ilmenite magnesium metatitanate by r²SCAN+U → formation energy from the elements -3.3 eV/atom [experiment: formation enthalpy = -1570 kJ/mol, or -3.26 eV/atom (298 K, Kubaschewski's thermochemical tables)]
tetragonal vanadium phosphide V4P7 (P-42m) by r²SCAN → formation energy from the elements -0.6 eV/atom
BiNbO4 (P-1) by r²SCAN → formation energy from the elements -2.3 eV/atom
Tl2TiTa2WO11 (C2/c) by r²SCAN → formation energy from the elements -2.6 eV/atom
cubic lutetium stannate (Lu2Sn2O7) (Fd-3m) by r²SCAN → formation energy from the elements -2.8 eV/atom
MgZnSb4 (F222) by r²SCAN+rVV10 → formation energy from the elements -0.1 eV/atom
tetragonal rubidium potassium tantalum oxide RbK3Ta4O12 (P4/mmm) by r²SCAN → formation energy from the elements -2.9 eV/atom
orthorhombic intermetallic LuSn3 (Cmcm) by r²SCAN → formation energy from the elements -0.4 eV/atom [experiment: LuSn3 (Pm-3m): formation enthalpy = -156.5 kJ/mol (e.m.f.)]